Computed values

ScTi2Zn6 (space group P6/mmm, no. 191)
functional: hybrid DFT (HSE06)
density of states within about 0.2 eV of the Fermi level: 0.492 states/eV per atom

(010)-oriented Hf2ZrCoCu2Al3 surface (space group Amm2, no. 38), slab thickness = 16.7 Å
functional: DFT (r2SCAN)
work function: 3.5 eV

SiP (silicon phosphide) (space group Pnnm, no. 58)
functional: DFT (r2SCAN)
median energy of the optical transitions: 4.203 eV

MgAgZn2 (space group I-4m2, no. 119)
functional: DFT (r2SCAN)
density of states within about 0.4 eV of the Fermi level: 0.233 states/eV per atom

Cu2Sb2S5 (space group C2/m, no. 12), nanosheet, 1L
functional: r2SCAN+D3(BJ)
cleavage energy: 0.4 J/m²

MoSi2-type Au2Al (space group I4/mmm)
functional: DFT-PBEsol
volume: 16 Å³ per atom

PbSnS2 (space group P-1, no. 2)
functional: r2SCAN+rVV10
calculated gap between filled and empty levels: 0.051 eV

Al4Ti3C6 (space group R-3m), neutral Al-on-Ti antisite (site 1 of 2), 52-atom cell, from the pure elements
functional: hybrid DFT (HSE06)
remark: doubtful: it includes the strain energy of another functional's geometry
defect formation energy: 3.5 eV

K2Na2PdPtAs4 (space group C2/m)
functional: hybrid DFT (HSE06)
energy of mixing from KNaPdAs2 and KNaPtAs2 in the Cmcm structure: -2.316 meV/atom

GaBAs2 (space group P3m1, no. 156), point defect V_As⁰ (next to 1 B and 3 Ga), periodic cell with 36 atoms
functional: DFT (r2SCAN)
remark: doubtful: the moment doesn't fit the electron count, so bands are partly filled on this k-mesh
net spin moment of the cell: 0.750 μB
largest spin moment on one atom: 0.317 μB

Ag2ZnSnS4 (silver zinc tin sulfide) (space group I-42m, no. 121), point defect Cu_Ag, substituted fraction x = 1/8
functional: DFT-PBEsol
substitution energy: -0.3 eV

(101)-oriented Zr3RuFe2 surface (space group P4/mmm, no. 123), slab thickness = 12.0 Å
functional: hybrid DFT (HSE06)
net moment: 0.4 μB per atom

zircon-type lanthanum vanadate, point defect Li_V, substituted fraction x = 1/6
functional: hybrid DFT (HSE06)
calculated gap between filled and empty levels: 2.338 eV
net spin moment of the cell: 4 μB
largest spin moment on one atom: 0.733 μB

BaBiAgSSe2 (space group Cmcm)
functional: DFT (r2SCAN)
hole mass (harmonic mean over directions): 0.409 m_e

Hf3Si3N8 (space group C2, no. 5), point defect V_N⁰ (site 3 of 4), periodic cell with 28 atoms
functional: DFT-PBEsol
remark: doubtful: the moment doesn't fit the electron count, so bands are partly filled on this k-mesh
net spin moment of the cell: 0.777 μB
largest spin moment on one atom: 0.215 μB

In3GaP4 (space group I-42m, no. 121), point defect Ga_In⁰ (site 1 of 2), periodic cell with 32 atoms
functional: hybrid DFT (HSE06)
calculated widest gap near the Fermi level: 1.573 eV
calculated gap between filled and empty levels: 1.573 eV
experimental value: In0.75Ga0.25P (P63mc): band gap = 1.6 eV (nanostructure, 10 K, photoluminescence assigned to band-to-band emission)

(110)-oriented MgTaRu2 surface (space group Fm-3m, no. 225), slab thickness = 8.8 Å
functional: r2SCAN+rVV10
work function: 4.5 eV

SrAgIn (space group P31m, no. 157), point defect Pd_Ag (next to 3 In and 6 Sr), substituted fraction x = 1/9
functional: hybrid DFT (HSE06)
density of states within about 0.4 eV of the Fermi level: 0.487 states/eV per atom

HAlTeO5 (space group C2/c)
functional: DFT-PBEsol
energy of formation: -1.6 eV per atom

V2HfTa2C5 (space group R3m, no. 160), point defect B_C (next to 3 Hf and 3 Ta), substituted fraction x = 1/20
functional: DFT-PBEsol
density of states within about 0.4 eV of the Fermi level: 0.361 states/eV per atom

Sc2ZrNiAu2Al3, (010)-oriented slab, ~12 Å slab cut parallel to {10-10} of the hexagonal parent structure, with Hg occupying the outermost Au sites
functional: DFT (r2SCAN)
work function: 3.9 eV

Nb2Co2SiGe (space group P-4m2)
functional: DFT-PBEsol
shear modulus (Hill average): 110.4 GPa
Young's modulus (Hill average): 280.7 GPa
energy of mixing from NbCoGe and NbCoSi in the F-43m structure: 0.348 meV/atom
Poisson's ratio (Hill average): 0.271
longitudinal speed of sound in a polycrystal: 6.792 km/s
transverse speed of sound in a polycrystal: 3.805 km/s

MnGaGe (space group P4/nmm), Ti substituting for Ga, 1 in 8
functional: r2SCAN+rVV10
remark: doubtful: it includes the strain energy of another functional's geometry
substitution energy: -0.4 eV

LaYGeSe (space group R3m, no. 160), point defect Ge_Se⁰, periodic cell with 28 atoms
functional: DFT (r2SCAN)
mean outward shift of the defect site's first shell of neighbours: -0.034 Å
largest shift of a host atom: 0.065 Å